geversite (PtSb2), (001) surface, 6.5 Å film
functional: DFT (LDA)
remark: doubtful: the gap is so narrow that the bands may be crossed or inverted
computed electronic band gap: 0.12 eV
lab value: bulk PtSb2 (pyrite, Pa-3): band gap = 0.1 eV (indirect, optical absorption)

Hf2CSi (Pmn21)
functional: r2SCAN+rVV10+SOC
computed electronic band gap: 0.00 eV

ZrSn2Se6, isolated sheet
functional: DFT-r2SCAN
computed electronic band gap: 0.64 eV

SnSi3Ge4 (I-42m)
functional: DFT-r2SCAN
computed electronic band gap: 0.70 eV

ScIn3N4 (Pm-3m)
functional: DFT-HSE06
remark: doubtful: the step to a band edge, which was taken from another method's bands, may not hold here
computed electronic band gap: 0.95 eV

AuAgIn (R3m), (11-20) surface, 4.7 Å film
functional: DFT-PBEsol
computed electronic band gap: 0.00 eV

rutile SnO2
functional: PBE0@PBE
computed electronic band gap: 3.50 eV
lab value: band gap = 3.6 eV (300 K, optical)

HfZrO4 (Cmmm)
functional: HSE06@PBE
computed electronic band gap: 5.59 eV